Simulation summary

crystal & space group & case & theory & remark & calculated band gap [eV] & measured \\
\hline
HfTiGe2O8 & No. 8 & - & MS2 & - & 3.35 & - \\
Al6P2As3Sb & No. 156 & - & HISS & - & 1.35 & - \\
Ag2TlBiI4Br2 & No. 1 & - & MN15-L & - & 2.50 & - \\
YPdP & No. 194 & ε_biax = +3% in the (0001) plane & HISS & - & 0.00 & - \\
chalcopyrite CdGeP2 & I-42d & -1% uniaxial strain along [001] & MS2 & - & 1.35 & unstrained CdGeP2 (I-42d): band gap = 1.8 eV \\
1T-SnSSe & - & +3% [11-20] uniaxial strain, lateral dimensions fixed & LDA & - & 0.42 & SnSSe (alloy, P-3m1): band gap = 1.59 eV (nanostructure, diffuse reflectance) \\
HfTaB4 & No. 191 & at the lattice parameters of HfZrB4 & r2SCAN & - & 0.00 & - \\
CaB2HfO6 & No. 167 & ε_biax = -3.6% in the (0001) plane, all other strains zero & PBE0+SOC & - & 7.79 & - \\
EuGe2-type BaSi2 & - & [11-20] axis strained uniaxially by -2.4% & HSE06 & - & 0.00 & unstrained BaSi2 (Pnma): band gap = 1.24 eV (diffuse reflectance) \\
Cd3Mg2Se5 & R3m & - & r²SCANh & - & 2.05 & - \\
Al4BAs5 & R3m & - & DD-r²SCANH & - & 1.17 & - \\
MnCd3Se4 & P-42m & - & DD-RSH-CAM & - & 2.12 & - \\
B2 InLa & - & - & HSE03 & - & 0.00 & - \\
ZnSc4P4S & No. 160 & - & r2SCAN & - & 1.60 & - \\
Al3P2As & No. 119 & at a pressure of 1 GPa & DD-RSH-CAM & - & 2.24 & - \\
perovskite KZnF3 & No. 221 & at a pressure of 20 GPa & HSE06 & - & 6.88 & - \\
MoAs2 & No. 12 & [001] axis strained uniaxially by +3% & LDA & - & 0.00 & unstrained MoAs2 (C2/m): band gap = 0 eV (a metal, no gap) \\
In2Al2PAs3 & Fmm2 & - & LDA & doubtful: the result may owe much to the strain of another method's geometry & 0.68 & - \\
NbRuCu2 & No. 123 & - & HSE06 & - & 0.00 & - \\
Pt7Ni2 & No. 162 & ε_biax = +0.8% in the (11-20) plane & PBEsol & - & 0.00 & - \\
TaTiCN & No. 187 & - & HSE06 & - & 0.00 & - \\
Zr4Al5B3 & No. 187 & - & HSE06 & - & 0.00 & - \\
Pt5S3Se5Te2 & No. 156 & - & HSEsol & - & 0.00 & - \\
SrAg2Al3 & No. 191 & - & HSE06 & - & 0.00 & - \\
MnP-type PdSi & Pnma & -3.6% biaxial strain in the (100) plane & r2SCAN & - & 0.00 & unstrained PdSi (B31, Pnma): band gap = 0 eV (a metal, no gap) \\
GaTaO4 & No. 65 & - & HSE06 & - & 3.56 & GaTaO4 (P2/c): band gap = 4.61 eV (powder, diffuse reflectance) \\
NaLiCuPS4 & I-4 & -1.6% biaxial strain in the (001) plane & HISS & - & 3.75 & - \\
Zr2MoCu & Fm-3m & - & HSE06 & - & 0.00 & - \\
YScInN3 & No. 107 & ε_biax = +0.8% in the (001) plane & WC & - & 0.64 & - \\
HfZrTiSSe5 & No. 1 & - & HSE03 & - & 0.63 & - \\
Sc2Cu3Ga & No. 166 & - & r2SCAN & - & 0.00 & - \\
Fe8Ga & No. 139 & - & r²SCAN+rVV10 & - & 0.00 & - \\